{"formula": "KSbI4", "sg": "C2/m", "xc": "HSE06+D3", "theoretical least direct gap [eV]": 2.22, "theoretical band gap with spin-orbit coupling [eV]": 1.74, "density [g/cm³]": 4.60, "energy above competing phases [meV/atom]": 36}
{"formula": "KMgHF2", "sg": "P4/mmm, No. 123", "xc": "hybrid DFT (HSE06)", "theoretical least direct gap [eV]": 7.37}
{"formula": "ordered Rb0.25Li0.75Br", "sg": "I-42m, No. 121", "xc": "DFT (r2SCAN)", "theoretical least direct gap [eV]": 4.97}
{"formula": "K2Na(BF4)3", "sg": "P-3c1, No. 165", "xc": "r²SCAN+rVV10", "theoretical least direct gap [eV]": 8.68}
{"formula": "Rb4Hg3Sn3F18", "sg": "P-3", "xc": "hybrid DFT (HSE06)", "theoretical least direct gap [eV]": 3.23}
{"formula": "K2CdSn4", "sg": "Imm2, No. 44", "xc": "hybrid DFT (HSE06)", "theoretical least direct gap [eV]": 1.03}
{"formula": "CsV3O6(TeO3)2", "sg": "P6_3, No. 173", "xc": "DFT (r2SCAN)", "theoretical least direct gap [eV]": 2.93}
{"formula": "RbB5C", "sg": "Pmc2_1, No. 26", "xc": "DFT (r2SCAN)", "theoretical least direct gap [eV]": 1.34}
{"formula": "Sn(NH2)F", "sg": "P21/m", "xc": "HSE06+D3", "theoretical least direct gap [eV]": 3.36, "density [g/cm³]": 4.39}
{"formula": "GaAlSnO5", "sg": "C2/m, No. 12", "xc": "hybrid DFT (HSE06)", "theoretical least direct gap [eV]": 4.76, "density [g/cm³]": 5.08, "energy above competing phases [meV/atom]": 48}
{"formula": "GeTeSe", "sg": "I2_12_12_1, No. 24", "xc": "hybrid DFT (HSE06)", "theoretical least direct gap [eV]": 1.45}
{"formula": "HgB2S4", "sg": "P-1, No. 2", "xc": "hybrid DFT (HSE06)", "theoretical least direct gap [eV]": 3.70}
{"formula": "LiCaN", "sg": "P4_2/mmc, No. 131", "xc": "hybrid DFT (HSE06)", "theoretical least direct gap [eV]": 2.46}
{"formula": "Tl2MgF4", "sg": "I4/mmm", "xc": "hybrid DFT (HSE06)", "theoretical least direct gap [eV]": 4.70}
{"formula": "KBaNbO4", "sg": "Aem2, No. 39", "xc": "hybrid DFT (HSE06)", "theoretical least direct gap [eV]": 3.39, "density [g/cm³]": 5.02}
{"formula": "Ba3TaCuAs4", "sg": "Pnma", "xc": "hybrid DFT (HSE06)", "theoretical least direct gap [eV]": 1.60, "density [g/cm³]": 5.66, "energy above competing phases [meV/atom]": 30}
{"formula": "Zn4Ga4Mo3O16", "sg": "P6_3mc, No. 186", "xc": "hybrid DFT (HSE06)", "theoretical least direct gap [eV]": 3.03}
{"formula": "Li2PbSnS4", "sg": "I-42m, No. 121", "xc": "hybrid DFT (HSE06)", "theoretical least direct gap [eV]": 2.94}
{"formula": "Rb2LiScCl6", "sg": "Fm-3m, No. 225", "xc": "hybrid DFT (HSE06)", "theoretical least direct gap [eV]": 5.35}
{"formula": "KLuZrSe4", "sg": "P2/m, No. 10", "xc": "hybrid DFT (HSE06)", "theoretical least direct gap [eV]": 1.72}
{"formula": "Na2CaSbH", "sg": "P4/mmm, No. 123", "xc": "hybrid DFT (HSE06)", "theoretical least direct gap [eV]": 2.13, "density [g/cm³]": 3.19, "energy above competing phases [meV/atom]": 18}
{"formula": "Cs2Ti3O7", "sg": "P2_1/c, No. 14", "xc": "r²SCAN+rVV10", "theoretical least direct gap [eV]": 4.10}
{"formula": "SnAsBr", "sg": "P-3m1, No. 164", "xc": "hybrid DFT (HSE06)", "theoretical least direct gap [eV]": 1.49}
{"formula": "SrCu2GeSe4", "sg": "Ama2", "xc": "hybrid DFT (HSE06)", "theoretical least direct gap [eV]": 1.85}
{"formula": "Ba3HfSiSe7", "sg": "P6_3, No. 173", "xc": "r²SCAN+rVV10", "theoretical least direct gap [eV]": 0.61}
{"formula": "cubic perovskite KPaO3", "xc": "hybrid DFT (HSE06)", "theoretical least direct gap [eV]": 5.36}
{"formula": "SbS2", "sg": "C2/m, No. 12", "xc": "hybrid DFT (HSE06)", "theoretical least direct gap [eV]": 2.46}
{"formula": "CdI2-type ZrSe2", "xc": "hybrid DFT (HSE06)", "theoretical least direct gap [eV]": 1.80, "experimental value": "smallest direct gap 1.61 eV"}
{"formula": "RhPS", "sg": "Pca2_1, No. 29", "xc": "DFT (r2SCAN)", "theoretical least direct gap [eV]": 1.96}
{"formula": "ordered AsTe0.75S0.25", "sg": "C2/c, No. 15", "xc": "r²SCAN+rVV10", "theoretical least direct gap [eV]": 0.74}
{"formula": "CsAc2CuSeS3", "sg": "Cmcm, No. 63", "xc": "hybrid DFT (HSE06)", "theoretical least direct gap [eV]": 2.40}
{"formula": "Li2AlBS4", "sg": "I-4", "xc": "DFT (r2SCAN)", "theoretical least direct gap [eV]": 3.50}